Simulation summary

crystal; symmetry; system; theory; remark; result; experiment
ordered AlP₀.₂₅As₀.₂₅Sb₀.₅; I4̄, #82; -; DFT (r2SCAN); -; mean electron effective mass 0.32 electron masses; -
Nb2PtPd; P4/mmm; -; PET-OMat-S (machine-learned potential); without LO-TO splitting; highest zone-center phonon frequency 233 cm⁻¹; -
TeP₂O₆F₂; P3̄, #147; under biaxial strain of -0.5% in the (0001) plane; rVV10; -; "energy relative to the unstrained cell 0.109 meV/atom; mean in-plane stress, positive in tension -0.239 GPa"; -
Mg₄SO₃; Amm2, #38; -; MACE-MPA-0 (machine-learned potential); -; formation energy -2.3 eV per atom; -
ordered Mg₀.₂Cd₀.₈Te₀.₂S₀.₈; Imm2, #44; -; DFT-PBEsol; doubtful; "mean electronic relative permittivity 6.348; long-wavelength refractive index (mean over directions) 2.520"; -
wurtzite gallium mononitride; -; uniaxial strain ∥ [112̄0]: +1.2%; DFT-PBEsol; -; calculated smallest direct gap 1.846 eV; unstrained GaN (hexagonal, P63mc): band gap 3.4 eV
Lu₆TeS₁₂; R3̄, #148; -; SOGGA; -; formation energy -1.5 eV per atom; -
Rh₂HfSc; Fm3̄m, #225; -; SevenNet-l3i5 (machine-learned potential); -; volume 17 Å³ per atom; -
ordered SnSe₀.₅S₁.₅; R3̄m, #166; -; DFT-PBEsol; doubtful; static dielectric constant 15; -
GaRuTi; Imma, #74; lattice parameters set to ScRuGa values; r2SCAN+SOC; -; density of states within about 0.2 eV of the Fermi level 1.138 states/eV per atom; -
AuAgZn₈; P2/m, #10; -; DFT (LDA); -; density of states within about 0.2 eV of the Fermi level 0.302 states/eV per atom; -
Fe₂GaV; P4/mmm, #123; -; PBEsol+DMFT; -; "largest lasting moment of a d shell in the paramagnet 0.187 μB; largest instantaneous moment of a d shell 1.794 μB; mass enhancement of the quasiparticles 1.367"; -
IrLuSi₃; I4mm, #107; -; DFT (r2SCAN); without LO-TO splitting; highest zone-center phonon frequency 445 cm⁻¹; -
ordered ZnS₀.₂₅Se₀.₅Te₀.₂₅; R3m, #160; -; DFT (r2SCAN); -; mean electron effective mass 0.14 electron masses; -
MoSrSe₄; I4₁/a, #88; -; PET-MAD-S 1.6+D3(BJ) (machine-learned potential); -; "elastic constant C44 14.47 GPa; Poisson's ratio (Hill average) 0.345; longitudinal speed of sound in a polycrystal 3.305 km/s; transverse speed of sound in a polycrystal 1.607 km/s; elastic Debye temperature 175.6 K"; -
ordered CaBr₀.₅Cl₃.₅; P1, #1; -; PET-MAD-S 1.6 (machine-learned potential); -; bulk modulus 17 GPa; -
ordered W₀.₂₅Mo₀.₇₅; Immm, #71; -; DFT-PBEsol; -; volume 15 Å³ per atom; -
GaZn2SbSO5; P1; -; DFT-PBEsol; without LO-TO splitting; highest zone-center phonon frequency 637 cm⁻¹; -
Zr₃MgO; Pm3̄m, #221; -; DFT (r2SCAN); -; "density 5.697 g/cm³; mean distance to the nearest neighbour 2.440 Å; lattice constant a 4.506 Å; mean distance from the O site to its 6 nearest neighbours 2.253 Å"; -
SrRa₃Se₄; Cmmm, #65; -; DFT-PBEsol; -; formation energy -1.9 eV per atom; -
ZnLi₂GeTe₄; I4̄2m, #121; -; hybrid DFT (HSE06); -; mean electron effective mass 0.25 electron masses; -
molybdenum diphosphide; Fd3̄m, #227; -; BLYP; -; volume 49 Å³ per atom; -
Ga₂MgSr; Fm3̄m, #225; -; DFT-PBEsol; -; bulk modulus 41 GPa; -
ordered CaAg₃Al₀.₅Ga₁.₅; P6̄m2, #187; -; DFT-PBEsol; -; "density 6.912 g/cm³; mean distance to the nearest neighbour 2.761 Å; lattice constant a 5.610 Å; lattice constant c 8.491 Å; mean distance from the Ca site to its 18 nearest neighbours 3.425 Å"; -
Lu2C3N6; R32; -; hybrid DFT (HSE06); -; calculated smallest direct gap 5.028 eV; -
VRuPtAu; Pmmm; +1.5% biaxial strain in the (100) plane; DFT (r2SCAN); doubtful; lowest optical phonon at the zone centre (negative if imaginary) 83.97 cm⁻¹; -
SnNbHf; I4mm, #107; -; hybrid DFT (HSE06); -; volume 20 Å³ per atom; -
AuTa₄; I4/m, #87; under biaxial strain of +2% in the (110) plane; PET-OMAD-S (machine-learned potential); without LO-TO splitting; highest zone-center phonon frequency 165 cm⁻¹; -
Cu2NiSn; P4/mmm; -; HSE12s; -; "density of states within about 0.2 eV of the Fermi level 0.280 states/eV per atom; mean Fermi velocity 10.71 10⁵ m/s"; -
bismuth tungsten oxide; Aea2, #41; at 2 GPa; DFT (r2SCAN); without LO-TO splitting; highest zone-center phonon frequency 1005 cm⁻¹; Bi2WO6 (orthorhombic Aurivillius, Pca21) at ambient pressure: highest zone-centre phonon 816 cm⁻¹ (powder, 300 K, Raman)
InAl2As3; I-4m2; -; PET-OMAD-S (machine-learned potential); -; "shear modulus (Hill average) 30.33 GPa; Young's modulus (Hill average) 78.32 GPa; elastic constant C11 111.2 GPa; elastic constant C12 28.19 GPa; elastic constant C13 49.09 GPa; elastic constant C33 88.06 GPa"; -
SnInAu; P4₂/mmc, #131; -; PET-OMAD-S (machine-learned potential); -; formation energy -0.2 eV per atom; -